PBEsol gives Mg3CaSr2 [P4/mmm, tetragonal] (remark: without LO-TO splitting) a highest Γ-point phonon frequency of 190 cm⁻¹. r2SCAN predicts that CsI2 [C2/m, monoclinic] (remark: without LO-TO splitting) has a highest Γ-point phonon frequency of 156 cm⁻¹. PBEsol predicts that SnIrNiTi [I-4m2, tetragonal] (remark: doubtful: differences from other cells or methods may come from unequal k-meshes, smearings or other settings; without LO-TO splitting) has a highest Γ-point phonon frequency of 256 cm⁻¹. HSE06+D3(BJ) gives 3R-Ta2CS2 [R-3m] (remark: without LO-TO splitting) a highest Γ-point phonon frequency of 640 cm⁻¹. PBEsol predicts that ZnSrOTe [P63mc, hexagonal] (remark: without LO-TO splitting) has a highest Γ-point phonon frequency of 568 cm⁻¹. PBEsol gives Ga2In2NSb3 [P3m1, trigonal] (strained +1.2% in shear between [11-20] and [0001]) (remark: without LO-TO splitting) a highest Γ-point phonon frequency of 500 cm⁻¹. SOGGA predicts that Mg2Sn2P3As [C2] (remark: without LO-TO splitting) has a highest Γ-point phonon frequency of 357 cm⁻¹. r2SCAN gives BiInTe2 [R-3m, rhombohedral] (remark: without LO-TO splitting) a highest Γ-point phonon frequency of 104 cm⁻¹. PBEsol predicts that chalcopyrite NaPN2 (remark: without LO-TO splitting) has a highest Γ-point phonon frequency of 1082 cm⁻¹. CHGNet 0.3.0 (machine-learned potential) gives PdCo5 [P-3m1, trigonal] (under an applied pressure of 10 GPa) (remark: without LO-TO splitting) a highest Γ-point phonon frequency of 270 cm⁻¹. PBEsol predicts that ZrLi2Na2O4 [C2/m, monoclinic] (remark: without LO-TO splitting) has a highest Γ-point phonon frequency of 617 cm⁻¹. PBEsol gives In3Cd2NaBa6 [Immm, orthorhombic] (remark: without LO-TO splitting) a highest Γ-point phonon frequency of 128 cm⁻¹. r2SCAN predicts that Pd2Ta [Immm, orthorhombic] (remark: without LO-TO splitting) has a highest Γ-point phonon frequency of 205 cm⁻¹. PET-OMat-S (machine-learned potential) gives Zr5Ni3 [P4/mmm] (remark: without LO-TO splitting) a highest Γ-point phonon frequency of 208 cm⁻¹. In experiments on YNaS2 (R-3m), the highest zone-centre phonon is 279 cm⁻¹ (powder, Raman). PBEsol gives YNaS2 [R-3m, rhombohedral] (remark: without LO-TO splitting) a highest Γ-point phonon frequency of 272 cm⁻¹. PET-OMat-S (machine-learned potential) predicts that Sn2AgNi2Pd [Cmmm, orthorhombic] (remark: without LO-TO splitting) has a highest Γ-point phonon frequency of 240 cm⁻¹. PET-OMat-S (machine-learned potential) predicts that Zn2HgMgS4 [P3m1, trigonal] (remark: without LO-TO splitting) has a highest Γ-point phonon frequency of 367 cm⁻¹. As measured, BN (F-43m) has a highest zone-centre phonon of 1056 cm⁻¹ (zinc blende (cubic), Raman scattering). r2SCAN+D3(BJ) gives cubic BN (remark: without LO-TO splitting) a highest Γ-point phonon frequency of 1052 cm⁻¹. r2SCAN gives Cu5Ti [Cmmm, orthorhombic] (remark: without LO-TO splitting) a highest Γ-point phonon frequency of 262 cm⁻¹. PET-OMat-S (machine-learned potential) gives NbRh [P2/m] (at 3 GPa) (remark: without LO-TO splitting) a highest Γ-point phonon frequency of 212 cm⁻¹. r2SCAN predicts that Zn2La2PSbO2 [P4mm, tetragonal] ([100] axis strained by +3%, remaining dimensions unchanged) (remark: without LO-TO splitting) has a highest Γ-point phonon frequency of 412 cm⁻¹. PBEsol predicts that Au5Nb [Cmmm, orthorhombic] ([001] axis strained uniaxially by -2.4%) (remark: without LO-TO splitting) has a highest Γ-point phonon frequency of 173 cm⁻¹. PET-OMat-S (machine-learned potential) predicts that ordered CdS0.6Te0.4 [Imm2, orthorhombic] (remark: without LO-TO splitting) has a highest Γ-point phonon frequency of 273 cm⁻¹. r2SCAN gives Y2La2O4TeSe [Amm2, orthorhombic] (under biaxial strain of +2% in the (001) plane, other dimensions fixed) (remark: without LO-TO splitting) a highest Γ-point phonon frequency of 553 cm⁻¹. PET-OMAD-S (machine-learned potential) gives PbSi4C3Ge2 [Cm, monoclinic] (remark: without LO-TO splitting) a highest Γ-point phonon frequency of 818 cm⁻¹. PBEsol gives Al3RhTi2 [P3m1, trigonal] (remark: without LO-TO splitting) a highest Γ-point phonon frequency of 346 cm⁻¹. PBEsol gives orthorhombic CaGeO3 perovskite ([001] axis strained uniaxially by -0.5%) (remark: without LO-TO splitting) a highest Γ-point phonon frequency of 753 cm⁻¹. MACE-MPA-0 (machine-learned potential) predicts that AuAlSrS3 [Cmcm, orthorhombic] (remark: without LO-TO splitting) has a highest Γ-point phonon frequency of 373 cm⁻¹. r2SCAN gives Pt4CrV [Pmmm, orthorhombic] ([010] axis strained uniaxially by -1.5%) (remark: doubtful; without LO-TO splitting) a highest Γ-point phonon frequency of 242 cm⁻¹. When S (orthorhombic (rhombic), Fddd) at ambient pressure is measured, the highest zone-centre phonon is 477 cm⁻¹ (100 K, Raman-active Ag internal mode, Raman scattering). LDA predicts that S [Cmcm] (at 4 GPa) (remark: without LO-TO splitting) has a highest Γ-point phonon frequency of 718 cm⁻¹. MACE-MPA-0 (machine-learned potential) gives V6B3C [Amm2, orthorhombic] (same cell size and shape as Mo6B3C) (remark: without LO-TO splitting) a highest Γ-point phonon frequency of 563 cm⁻¹. Stillinger-Weber (force field) gives Zn3CdS3Te [P3m1, trigonal] (remark: without LO-TO splitting) a highest Γ-point phonon frequency of 442 cm⁻¹.